Computed values

Formula  Space group  Case  experimental value  Theory  Remark  Result
monoclinic Zr₄Mo₅Fe₃  C2/m  -  -  PET-OMat-S (machine-learned potential)  -  bulk modulus 155 GPa
Ta2O5  Pmmn  -  Ta2O5 (Amm2): band gap = 4.0 eV (powder, diffuse reflectance)  DFT (LDA)  -  calculated smallest direct gap 2.751 eV
monoclinic Mn₂PI  Cm  -3% axial strain in the [100] direction  -  DFT-PBE  -  largest spin moment on one atom 3.700 μB; energy relative to the unstrained cell 4.997 meV/atom; uniaxial stress, positive in tension -2.342 GPa
TaWTiN3  P-6  -  -  MACE-MPA-0 (machine-learned potential)  -  lowest optical phonon at the zone centre (negative if imaginary) 80.18 cm⁻¹
cubic SrZrO₃  -  -  -  GW (G0W0 from PBE)  -  calculated smallest direct gap 5.250 eV
monoclinic TaNbO₅  Pm  -0.75% axial strain in the [100] direction  -  MACE-MPA-0 (machine-learned potential)  doubtful  volume 14.3 Å³/atom
beta-tin-type InSb  I-4m2  +1.6% biaxial strain in the (001) plane  unstrained InSb (F-43m): volume = 33.85 Å³/atom (diffraction)  PET-MAD-S 1.6 (machine-learned potential)  -  volume 28.1 Å³/atom
monoclinic CuMnAs₂O₇  C2  -  -  PBE+U  -  lattice constant a 6.994 Å; lattice constant b 8.672 Å; lattice constant c 4.919 Å; β of the conventional cell 107.0 °
rhombohedral NaCu₃O₂  R3̄m  pressurized to 5 GPa  -  MACE-MPA-0 (machine-learned potential)  -  volume 13.9 Å³/atom
cubic MgCr₄O₈  F4̄3m  alternating spin-up and spin-down (001) planes  -  DFT-PBE  -  net magnetic moment 0.00 μB/atom
GeZr2O6  P-3m1  -  -  DFT-PBE  -  formation energy -2.55 eV/atom
monoclinic InScN₂  Cm  -  -  PET-OMat-S (machine-learned potential)  -  lowest optical phonon at the zone centre (negative if imaginary) 88.60 cm⁻¹
hexagonal La₅Sb₃  P6₃/mcm  -  formation enthalpy = -853.7 kJ/mol, or -1.106 eV/atom (300 K, direct-reaction isoperibol calorimetry)  PET-MAD-S 1.6 (machine-learned potential)  -  formation energy -1.13 eV/atom
trigonal Ag₉InSnBi  P3m1  -  -  DFT-PBE  -  volume 19.9 Å³/atom
tetragonal HgBi₂TiO₆  P4mm  pressurized to 6 GPa  -  B3LYP  -  calculated smallest direct gap 3.705 eV
cubic Fe  Im3̄m  under biaxial strain of +0.8% in the (001) plane  unstrained Fe (Im-3m): volume = 11.64 Å³/atom (10 K, diffraction)  EAM (force field)  -  volume 11.7 Å³/atom
hexagonal TiSiC₂  P6₃mc  -  -  DFT-PBE  -  calculated smallest direct gap 1.037 eV
tetragonal AgPdGa₆  P4/mmm  -  -  MACE-MPA-0 (machine-learned potential)  without LO-TO splitting  highest zone-center phonon frequency 235 cm-1
Mg3ZnS2Se2  I4/mmm  +2.25% uniaxial strain along [100]  -  RPBE  -  calculated band gap 0.39 eV
orthorhombic BaSrZr₂O₆  Imm2  -  -  DFT-PBEsol  -  formation energy -3.52 eV/atom
orthorhombic RbKAl₂F₈  Cmmm  -  -  HSE06@PBE  -  calculated band gap 9.42 eV
CdTe  P63mc  -  CdTe (zincblende, F-43m): formation enthalpy = -100 kJ/mol  MACE-MPA-0 (machine-learned potential)  -  formation energy -0.49 eV/atom
monoclinic Ga₅AlN₆  Cm  -  -  AM05  -  calculated band gap 2.22 eV
rhombohedral KRbSn₂O₃  R3̄m  under biaxial strain of +0.8% in the (0001) plane  -  DFT-PBE  -  calculated smallest direct gap 0.959 eV
BaTiO3  Pm-3m  on the lattice of SrTiO3  unstrained BaTiO3 (Pm-3m): band gap = 3.41 eV (thermal gap from high-temperature equilibrium conductivity (above 600 C), conductivity minimum vs PO2)  DFT-PBE  -  calculated smallest direct gap 1.981 eV
Zr4As5P3  Pm  +1.5% shear strain between [010] and [100]  -  DFT (LDA)  -  mean distance to the nearest neighbour 2.629 Å; shortest distance from As to its first shell of neighbours 2.457 Å; longest distance from As to its first shell of neighbours 2.968 Å
MoSSe  -  atomically thin sheet, -1% equibiaxial in-plane strain  -  DFT-PBE  -  lowest optical phonon at the zone centre (negative if imaginary) 201.7 cm⁻¹
monoclinic K₄FeO₃  C2/m  -  -  PBE+U  -  net magnetic moment 0.50 μB/atom
cubic Re₃Si  Pm3̄n  -  Re3Si (phase not stated): formation enthalpy = -12.6 kcal/mol (298 K)  DFT-PBEsol  -  formation energy 0.22 eV/atom
hexagonal WMoS₄  P6̄m2  under +3.6% shear between [11̄00] and [0001]  -  DFT (LDA)  doubtful  mean electron effective mass 0.52 m_e
monoclinic HfVSn₂S₈  C2/m  -  -  DFT (LDA)  doubtful: it includes the strain energy of another functional's geometry  formation energy -0.84 eV/atom
hexagonal TaHfC₂  P6̄m2  -  -  PET-OMat-S (machine-learned potential)  -  elastic constant C44 137.5 GPa; Poisson's ratio (Hill average) 0.344